Computed values

Calculations on a niobium dopant on a vanadium site (Nb_V) in MoV4Zr (space group F-43m, No. 216) (1/16 substitution) with HSE06 yield an electronic DOS in a window of about ±0.4 eV centered on the Fermi energy of 0.849 states/eV per atom. With r2SCAN+SOC, we obtain for an aluminum dopant on a gallium site (AlGa) in GaPdLa (space group P31m, No. 157) (1/9 substitution) (remark: doubtful: it includes the strain energy of another functional's geometry) a substitution energy E_sub of 0.08 eV. Calculations on the FeB-type hafnium monosilicide(0 0 1) surface (film thickness 5.2 Å) with r²SCAN yield a vacuum work function of 4.16 eV. With GGA-PBEsol, we obtain for the Al6PdLa2(10-10) surface (space group P-3m1, No. 164) (film thickness 5.2 Å) (remark: doubtful) an electronic DOS in a window of about ±0.2 eV centered on the Fermi energy of 0.664 states/eV per atom. Calculations on AlCoMn2 (space group F-43m, No. 216) with PBEsol+SOC (remark: doubtful: the moment doesn't fit the electron count, so bands are partly filled on this k-mesh) yield a highest spin moment of any atom of 3.049 Bohr magnetons and a maximum absolute local orbital moment of 0.059 Bohr magnetons. Calculations on a barium dopant on a rubidium site (BaRb) in BiK2Rb (space group Fm-3m, No. 225) (1/8 substitution) with r²SCAN (remark: doubtful: the moment doesn't fit the electron count, so bands are partly filled on this k-mesh) yield a net spin magnetic moment per cell of 0.750 Bohr magnetons and a highest spin moment of any atom of 0.039 Bohr magnetons. Calculations on a neutral titanium vacancy defect (VTi) (site 2 of 2) in ZnTi3O (space group Cmcm, No. 63) (30 atoms/cell) with GGA-PBEsol yield an electronic DOS in a window of about ±0.4 eV centered on the Fermi energy of 0.755 states/eV per atom. With HSE06, we obtain for Fe3Co2Ni5 (space group P3m1) (remark: doubtful: the run may have ended in a false, metastable or unconverged electronic or spin state) an electronic DOS in a window of about ±0.4 eV centered on the Fermi energy of 0.460 states/eV per atom, a degree of spin polarisation around EF of -53.53 % and a highest spin moment of any atom of 3.120 Bohr magnetons. With MACE-MPA-0 (machine-learned potential), we obtain for a silicon dopant on a phosphorus site (SiP) (site 1 of 2) in ordered AlP0.5As0.5 (space group R3, No. 146) (1/8 substitution) a substitution energy E_sub of 1.50 eV. With r2SCAN+rVV10, we obtain for FeTa5 (space group P4/mmm, No. 123) a net magnetization of 0.09 μB/atom. With r²SCAN, we obtain for Ta substituting for Mo (site 3 of 3) in Mo3Rh5 (space group Amm2) (1 in 12) a lattice constant a of 4.385 Å, a b-axis length of 5.460 Å, a c lattice constant of 9.563 Å, an average bond length at the dopant site (12 nearest neighbors) of 2.744 Å and a relative change in volume per atom of 0.476 %. With rVV10, we obtain for a neutral selenium-on-sulfur antisite (SeS) (next to 3 Sn) in Sn2TaS2Se4 (space group P3m1, No. 156) (36-atom host supercell, chemical potentials taken from the elemental phases) a formation enthalpy of 0.32 eV. With GGA-PBEsol, we obtain for Mg2Zn2TeSe3 (space group Cm) a lattice constant a of 7.221 Å, a b-axis length of 4.172 Å, a c lattice constant of 13.87 Å, a crystal density of 4.389 g/cc, a mean nearest-neighbour distance of 2.506 Å and an average distance d_avg from Te to the 4 nearest atoms of 2.643 Å. With r²SCAN, we obtain for a tellurium dopant on a gallium site (TeGa) in hexagonal GaInO3 (space group P63/mmc, No. 194) (Te doping level: 7.14%) a theoretical largest gap near EF of 1.572 eV and a theoretical electronic gap between occupied and empty levels of 0.000 eV. Measurements on undoped GaInO3 (β-Ga2O3 type, C2/m) find a band gap of 3.3 eV (approximate). Calculations on TaCo3 (space group P63/mmc) with EAM (force field) yield a V/N of 12.2 Å^3/atom. Measurements on TaCo3 (Pm-3m) find a volume of 12.36 Å³/atom (diffraction). Calculations on MnYSiN (space group P4/nmm, No. 129) with LDA yield a net magnetization of 0.34 μB/atom. With HSE06, we obtain for Cu2AgInTiSe4 (space group P-42m) a me* of 0.90 mₑ. With r2SCAN+rVV10, we obtain for ZnRu4Ni2Hf (space group Amm2, No. 38) an electronic DOS in a window of about ±0.4 eV centered on the Fermi energy of 0.897 states/eV per atom and a mixing energy relative to HfNi6Zn and HfRu6Zn in the P-6m2 structure of 1.060 meV atom⁻¹. With HSE06, we obtain for the MoGeO2(11-20) surface (space group R-3m, No. 166) (film thickness 8.4 Å) (remark: doubtful: it includes the strain energy of another functional's geometry) a γ_surf of 0.84 J m-2. With r²SCAN, we obtain for Nb2Al2C3 (space group C2/m, No. 12) an electronic DOS in a window of about ±0.4 eV centered on the Fermi energy of 0.343 states/eV per atom, a Hill-averaged shear modulus GH of 83.14 GPa, an E_VRH of 218.4 GPa, a Poisson's ratio (Voigt–Reuss–Hill average) of 0.314, a speed of sound (longitudinal, polycrystalline) of 7.397 km/s and a shear sound speed (polycrystalline) of 3.854 km/s. With r2SCAN+rVV10, we obtain for Mo3NbS4Se4 (space group P-6m2, No. 187) an electronic DOS in a window of about ±0.4 eV centered on the Fermi energy of 0.207 states/eV per atom. Calculations on the Bi2La3Te(0 0 1) surface (space group Immm, No. 71) (film thickness 13.8 Å) with r²SCAN yield an electronic DOS in a window of about ±0.2 eV centered on the Fermi energy of 0.526 states/eV per atom. Calculations on the Cu2RhMg3(1 1 0) surface (space group P4/mmm, No. 123) (film thickness 11.1 Å) with HISS yield a theoretical electronic band gap of 0.00 eV. With r²SCAN, we obtain for a carbon dopant on a nitrogen site (CN) in InTi4GeN2 (space group P-6m2, No. 187) (1/8 substitution) an electronic DOS in a window of about ±0.4 eV centered on the Fermi energy of 0.507 states/eV per atom.